At the GGA-PBEsol level, trigonal ZnMgSe₂ (space group P3m1) shows a C13 of 37.14 GPa, a C33 of 96.30 GPa, a C44 of 15.45 GPa, a Voigt-Reuss-Hill Poisson ratio ν_VRH of 0.344, a longitudinal wave speed cL in a polycrystal of 4.363 km/s and a vt (polycrystal) of 2.127 km/s.

At the r²SCAN level, cubic MgRu₂Nb (space group Fm3̄m) shows a density of electronic states g(E) within roughly 0.2 eV on either side of the Fermi level of 0.711 states/eV per atom, an average band velocity magnitude at EF of 4.225 10⁵ m/s, a polycrystalline shear modulus in the Voigt-Reuss-Hill approximation of 89.24 GPa, a modulus of elasticity (Hill average) of 233.4 GPa, a C11 of 325.0 GPa and a C12 of 140.9 GPa.

At the PET-MAD-S 1.6 (machine-learned potential) level, C40 titanium disilicide (+2% (101̄0) biaxial strain, out-of-plane dimension fixed) shows a strain energy Es of 11.57 meV per atom and a ⟨σ∥⟩ (tension positive) of 6.376 GPa.

At the MS-B86bl level, orthorhombic SnIr (space group Cmcm) shows a computed band gap Eg of 0.00 eV.

At the r²SCAN level, cubic PtIr₃Rh₄Mn₄Si₄ (space group P4̄3m) shows a computed band gap Eg of 0.00 eV.

According to GGA-PBEsol, monoclinic Al₅Ga₃N₈ (space group Pm) (Pm-ordered, unlike-pair fraction 58%) has a formation enthalpy of -1.18 eV atom⁻¹.

According to GGA-PBEsol, tetragonal calcium hydride fluoride (space group P4/nmm) has a polycrystalline shear modulus in the Voigt-Reuss-Hill approximation of 37.49 GPa, a modulus of elasticity (Hill average) of 93.92 GPa, a C11 of 111.8 GPa, a C12 of 48.69 GPa and a C13 of 31.87 GPa.

According to B3PW91, α-yttrium fluorosulfide (space group P4/nmm) has a volume of 16.2 Å3/atom. Experiment gives YSF (P63/mmc) a volume of 19.88 Å³/atom (diffraction).